Computed values

Task: estimate the rev-vdW-DF2 result for ScSI in Pmmn.
Answer: E$_{f}$ -1.71 eV/atom

Task: estimate the r²SCAN result for MgCu2-type SrAl$_{2}$ in Fd$\bar{3}$m.
Answer: E$_{f}$ -0.28 eV/atom

Task: estimate the r2SCAN+rVV10 result for BaBiO$_{2}$I in I4mm.
Answer: E$_{f}$ -1.97 eV/atom

Task: estimate the r²SCAN result for Y$_{3}$Ni$_{4}$In$_{13}$ in Pm$\bar{3}$n.
Answer: E$_{f}$ -0.39 eV/atom

Measurements on In2S3 (I41/amd) find a formation enthalpy of -85 kcal/mol (298 K).
Q: What does r2SCAN+rVV10 give for In$_{2}$S$_{3}$ in Fddd?
A: The E$_{f}$ is -0.75 eV/atom.

Task: estimate the r²SCAN result for Th3ScSi6 in P6/mmm.
Answer: E$_{f}$ -0.58 eV/atom

Q: What does r2SCAN+rVV10 give for KCrTe in P4/nmm?
A: The E$_{f}$ is -0.62 eV/atom.

Task: estimate the r2SCAN+D4 result for SiH in Pnma.
Answer: E$_{f}$ 0.04 eV/atom

Task: estimate the r2SCAN+rVV10 result for Ba2PI in P-3m1.
Answer: E$_{f}$ -1.67 eV/atom

Task: estimate the r2SCAN+rVV10 result for CsNa2As in Pmmn.
Answer: E$_{f}$ -0.52 eV/atom

Q: What does r²SCAN give for Au$_{3}$GaBi$_{2}$ in P3m1?
A: The E$_{f}$ is 0.01 eV/atom.

Q: What does r2SCAN+rVV10 give for Cs$_{3}$Sb$_{2}$I$_{9}$ in R3m?
A: The E$_{f}$ is -1.03 eV/atom.

Q: What does PBEsol give for Ni3Be2Si3 in R3m?
A: The E$_{f}$ is -0.48 eV/atom.

Experimentally, Ga2S3 (Cc) has a formation enthalpy of -516 kJ/mol, or -1.07 eV/atom (298 K, thermochemical tables).
Q: What does PBEsol give for Ga$_{2}$S$_{3}$ in Imm2?
A: The E$_{f}$ is -0.68 eV/atom.

Q: What does r²SCAN give for NbCuZn$_{6}$ in Fm$\bar{3}$m?
A: The E$_{f}$ is -0.03 eV/atom.

Task: estimate the r²SCAN result for GaAl in Cmc2$_{1}$.
Answer: E$_{f}$ 0.05 eV/atom

Q: What does r²SCAN give for LiMgIn in I4mm?
A: The E$_{f}$ is -0.23 eV/atom.

In the lab, TeI (α, P-1) shows a formation enthalpy of -7.95 kJ/mol (298.15 K, vapour pressure).
Task: estimate the r2SCAN+rVV10 result for TeI in C2/m.
Answer: E$_{f}$ -0.05 eV/atom

Task: estimate the r2SCAN+U result for Li$_{2}$CrMoO$_{4}$ in Imma.
Answer: E$_{f}$ -2.22 eV/atom

Q: What does HSE06 give for RbAuO$_{2}$ in Cmcm?
A: The E$_{f}$ is -0.73 eV/atom.

Task: estimate the r²SCAN result for Y$_{2}$(CO$_{3}$)$_{2}$(SO$_{4}$) in C2.
Answer: E$_{f}$ -2.35 eV/atom

Task: estimate the r²SCAN result for BaNiPbSn3 in Cmcm.
Answer: E$_{f}$ -0.35 eV/atom

Q: What does optB86b-vdW give for TaNbSe$_{2}$Cl$_{2}$ in Pmn2$_{1}$?
A: The E$_{f}$ is -1.13 eV/atom.

Q: What does PBEsol give for HoAlSiO in P4/nmm?
A: The E$_{f}$ is -1.65 eV/atom.